First-principles data

PBEsol, harmonic, on the crystal relaxed again in that gives antifluorite magnesium silicide (remark: without LO-TO splitting) a highest-frequency Γ mode without LO–TO splitting of 281 1/cm. Measurements on it find a highest zone-centre phonon of 266.9 cm⁻¹ (300 K, infrared-active TO mode).
DFT-PBE gives spinel tin nitride [Fd-3m, no. 227] a theoretical E_g (direct) of 0.22 eV. In the lab, Sn3N4 (Fd-3m) shows a band gap of 1.6 eV (powder, soft X-ray absorption and emission spectroscopy).
BEEF-vdW predicts that K3Cr2P3S12 [P21/c, no. 14] (remark: it relaxed far from the starting structure) has a spin magnetic moment of Cr of 2.73 μB.
PBE0 gives tetragonal sodium thiophosphate [P-421c, no. 114] (remark: without LO-TO splitting) a highest-frequency Γ mode without LO–TO splitting of 578 1/cm. Experiment gives it a highest zone-centre phonon of 570 cm⁻¹ (powder, 100 K, Raman).
DFT-r2SCAN predicts that gray arsenic (remark: it relaxed far from the starting structure) has a lattice parameter a of 3.589 Å and a c-axis lattice parameter of 15.343 Å. Measurements on it find a = 3.763, c = 10.555 Å (A7, 293 K).
r2SCAN+D3 gives Cu2CoSnS4 [I-42m] a ΔE_f of -0.46 eV/atom.
optB86b-vdW predicts that GdFe3(BO3)4 [R32] has a spin magnetic moment of Gd of 6.82 μB and a spin magnetic moment of Fe of 3.77 μB.
HSE06+D3 gives berthierite (FeSb2S4) [Pnma] (remark: D3 may have made this false) a spin magnetic moment of Fe of 3.48 μB.